Computed values

At the PET-OMat-S (machine-learned potential) level, TaNb5As6 (space group Amm2, orthorhombic) shows a bulk elastic modulus of 161 GPa.
According to DFT (PBEsol), TiV4Mo (space group F-43m, cubic) has a bulk elastic modulus of 197 GPa.
According to PET-OMAD-S (machine-learned potential), NaSbSeTe (space group R3m, rhombohedral) has a bulk elastic modulus of 31 GPa.
At the DFT (r2SCAN) level, Au15AgSn4 (space group P4/mmm, tetragonal) (same cell size and shape as Pd15AgSn4) shows a bulk elastic modulus of 280 GPa.
At the SevenNet-l3i5 (machine-learned potential) level, HfAgSi2 (space group P4/nmm) (on the lattice of HfCuSi2) shows a bulk elastic modulus of 211 GPa.
At the MACE-MPA-0 (machine-learned potential) level, ErMoN2 (space group R-3m) (remark: not the ground state) shows a bulk elastic modulus of 204 GPa.
At the PET-OMAD-S (machine-learned potential) level, Sc2ZnSnN4 (space group Pm, monoclinic) shows a bulk elastic modulus of 138 GPa.
At the PET-OMat-S (machine-learned potential) level, ordered RuAl1.5Ga0.5 (space group C2, monoclinic) shows a bulk elastic modulus of 161 GPa.
According to DFT (r2SCAN), Ir7Pb (space group Fm-3m, cubic) has a bulk elastic modulus of 313 GPa.
At the CAM-B3LYP level, CaSc2O4 (space group Fd-3m, cubic) shows a bulk elastic modulus of 148 GPa.
At the PET-OMat-S (machine-learned potential) level, NiCo2Pd (space group P3m1, trigonal) shows a bulk elastic modulus of 184 GPa.
At the PET-OMAD-S (machine-learned potential) level, TlSe-type TlInS2 shows a bulk elastic modulus of 31 GPa.
At the DFT (PBEsol) level, Zn2HgS2Te (space group Imm2, orthorhombic) shows a bulk elastic modulus of 61 GPa.
At the BEEF-vdW level, InAl3PAs3 (space group Pmm2, orthorhombic) shows a bulk elastic modulus of 65 GPa.
According to MACE-MPA-0 (machine-learned potential), MgPdRuGe2 (space group I-4m2, tetragonal) has a bulk elastic modulus of 114 GPa.
According to PET-OMat-S+D3(BJ) (machine-learned potential), LiVPtZn (space group F-43m, cubic) has a bulk elastic modulus of 168 GPa.
At the PET-OMAD-S+D3(BJ) (machine-learned potential) level, H3Se2 (space group P1, triclinic) shows a bulk elastic modulus of 13 GPa.
According to HSE06+D3(BJ), C16H22Br6F2As2Sn (space group P-1) has a bulk elastic modulus of 9 GPa.
At the MACE-MPA-0 (machine-learned potential) level, Ga8P4As3Sb (space group P3m1) shows a bulk elastic modulus of 70 GPa.
According to DFT (PBEsol), Ti4Si2CN (space group P-3m1, trigonal) has a bulk elastic modulus of 186 GPa.
According to rVV10, C4H6Cl10Ge4 (space group P-1, triclinic) has a bulk elastic modulus of 12 GPa.
According to MACE-MPA-0 (machine-learned potential), Ni5Sn (space group C2/m, monoclinic) has a bulk elastic modulus of 172 GPa.
According to PET-OMat-S (machine-learned potential), SrNi2Ga5 (space group Immm, orthorhombic) has a bulk elastic modulus of 75 GPa.
At the PET-OMat-S (machine-learned potential) level, FePt4Zn (space group P4/mmm, tetragonal) shows a bulk elastic modulus of 189 GPa.
At the PET-OMat-S (machine-learned potential) level, LaCoSiP (space group P4/nmm, tetragonal) shows a bulk elastic modulus of 93 GPa.
At the MACE-MPA-0 (machine-learned potential) level, HfZrZn12In2 (space group I4/mmm, tetragonal) (same cell size and shape as HfZrPd12In2) shows a bulk elastic modulus of 90 GPa.
According to DFT (PBEsol), Cd3Be2Te5 (space group Imm2, orthorhombic) has a bulk elastic modulus of 48 GPa.
At the DFT (r2SCAN) level, YCu (space group Cmcm, orthorhombic) shows a bulk elastic modulus of 70 GPa. In the lab, YCu (Pm-3m) shows a bulk modulus of 70.1 GPa (single crystal, from measured single-crystal elastic constants).
At the optPBE-vdW level, cubic Laves phase LaNi2 shows a bulk elastic modulus of 98 GPa.
According to hybrid DFT (HSE06), ZrCoNi (space group Cmcm) has a bulk elastic modulus of 182 GPa.
At the PET-OMat-S (machine-learned potential) level, Mo6CoMn2Ni3 (space group P4mm) shows a bulk elastic modulus of 207 GPa.
According to DFT (r2SCAN), 211 MAX phase Hf2AlC has a bulk elastic modulus of 145 GPa.